Simulation summary

Crystal; Space group; experiment; Functional; Result
Ba2H3Cl; P-3m1; -; r²SCANh; magnetic moment 0.00 Bohr magnetons per atom
Ac2Ti3O9; P4/mmm; -; r²SCAN+U; magnetic moment 0.00 Bohr magnetons per atom
CsTlMnI4; I222; -; a learned potential, on a structure that the potential relaxed and DFT didn't; "mean atomic volume of the structure optimised with a machine-learned potential and not with DFT 43.05 Å3/atom; MLFF formation energy E_form of the MLFF-optimised structure without DFT re-optimisation -1.043 eV/atom; ΔE_MLIP vs. competing phases (MLIP-relaxed, not DFT-relaxed) 52 meV per atom"
Ga7Sb5Te3; R3m; -; DFT (r2SCAN); ΔH_f -0.28 eV/atom
Sc2NiGe; Amm2; -; DFT-PBE; "crystallographic density D_x 5.09 g/cm^3; decomposition energy (negative if stable) 55 meV per atom; atomization energy per atom 4.87 eV/atom; total DOS at the Fermi energy 0.57 per eV per atom"
K2Mn3O4; Fddd; -; DFT (r2SCAN); "crystallographic density D_x 3.90 g/cm^3; decomposition energy (negative if stable) 60 meV per atom; atomization energy per atom 4.25 eV/atom"
TiVO4; Pca2_1; -; DFT (r2SCAN); "crystallographic density D_x 4.99 g/cm^3; decomposition energy (negative if stable) 114 meV per atom; atomization energy per atom 6.32 eV/atom; total DOS at the Fermi energy 0.03 per eV per atom"
Na3TiPt4; I-43m; -; DFT (r2SCAN); ΔH_f -0.19 eV/atom
Na5ScO4; Pmmn; -; DFT (r2SCAN); V/N 14.9 Å3/atom
CsCl-type rubidium iodide; -; RbI (rocksalt, Fm-3m): band gap = 6.1 eV; hybrid DFT (HSE06); calculated minimum direct energy gap 4.83 eV
Lu2AlB6; Pmma; -; DFT-PBE; magnetic moment 0.00 Bohr magnetons per atom
CuInSnS4; Imma; -; DFT (r2SCAN); magnetic moment 0.00 Bohr magnetons per atom
CaNiGa2; Cmcm; volume = 18.29 Å³/atom (293 K, diffraction); r²SCAN+rVV10; V/N 17.7 Å3/atom
lanthanum tristannide (LaSn3); P6_3/mmc; LaSn3 (AuCu3 type, Pm-3m): formation enthalpy = -253 kJ/mol (298 K, calorimetry); DFT-PBE; ΔH_f -0.52 eV/atom
CePt5Sb; R-3; -; DFT-PBE; magnetic moment 0.00 Bohr magnetons per atom
HfPtSb; F-43m; -; DFT (r2SCAN); "shear modulus G 4 GPa; elastic modulus (E) 11 GPa"